the (010) monoclinic Sc$_{2}$Ge$_{2}$Se$_{5}$ surface in Cm, #8 (8.2 Å thick) was studied in HISS, where its computed smallest direct gap equals 2.448 eV.
the (100) tetragonal Ga$_{3}$Al$_{2}$N$_{2}$P$_{3}$ surface in I$\bar{4}$m2, #119 (3.6 Å thick) was studied in DFT (PBEsol) (remark: doubtful: the cells may differ in a second way, such as a distortion that only some of them made, so their differences needn't come from the stated change), where its computed smallest direct gap equals 1.034 eV.
Within HISS+SOC, the (110) surface of Pb7S2Se2Te3 in P-1 (8.5 Å film) is found to have a computed smallest direct gap of 1.062 eV.
Within hybrid DFT (HSE06), the (100) tetragonal Rb$_{2}$CdF$_{2}$Cl$_{2}$ surface in I4/mmm, #139 (11.4 Å thick) is found to have a computed smallest direct gap of 5.047 eV.
Measurements on SnS1.2Se0.8 (alloy, P-3m1) find a band gap of 1.71 eV (300 K, piezoreflectance). Within HSE06+D3, monoclinic Sn$_{5}$S$_{6}$Se$_{4}$ in C2/m, #12 is found to have a computed smallest direct gap of 1.848 eV.
Within sX-LDA, the (100) tetragonal Ba$_{2}$Sr$_{2}$P$_{2}$O surface in I4/mmm, #139 (9.6 Å thick) is found to have a computed smallest direct gap of 0.837 eV.
the (11$\bar{2}$0) trigonal CsPbBiCl$_{6}$ surface in P312, #149 (11.0 Å thick) was studied in hybrid DFT (HSE06), where its computed smallest direct gap equals 4.291 eV.
Within DFT (PBEsol), the (001) tetragonal BeTl$_{2}$GeTe$_{4}$ surface in I$\bar{4}$2m, #121 (16.4 Å thick) (remark: doubtful: the gap is so narrow that the bands may be crossed or inverted) is found to have a computed smallest direct gap of 0.171 eV.
The (001) surface of BaAg2HfSe4 in I222 (12.8 Å film) was studied in TASK, where its computed smallest direct gap equals 2.238 eV.
Ga3NP2 in I-4m2 was studied in hybrid DFT (HSE06), where its computed smallest direct gap equals 1.106 eV and its median energy of the optical transitions equals 5.789 eV.
Within HSEsol, the (100) surface of NaLiSeO4 in I-4 (5.3 Å film) is found to have a computed smallest direct gap of 6.188 eV.
orthorhombic CsAlH$_{2}$ in Cmcm, #63 was studied in DFT (PBEsol), where its computed smallest direct gap equals 0.827 eV.
The (110) surface of CsVCl6 in F-43m (10.6 Å film) was studied in DFT (PBEsol), where its computed smallest direct gap equals 0.856 eV.
The (010) surface of CsKC2 in Pnma (11.7 Å film) was studied in DFT (r2SCAN), where its computed smallest direct gap equals 3.065 eV.
The (100) surface of In4GaAs2Sb3 in I-4m2 (4.4 Å film) was studied in r2SCAN+D3(BJ), where its computed smallest direct gap equals 0.617 eV.
Experimentally, bulk Ag2S (P21/c) has a band gap of 1.1 eV. Within HISS, the (001) face of orthorhombic Ag$_{2}$S (silver sulfide) in P2$_{1}$2$_{1}$2$_{1}$, #19 (10.6 Å thick) is found to have a computed smallest direct gap of 1.238 eV.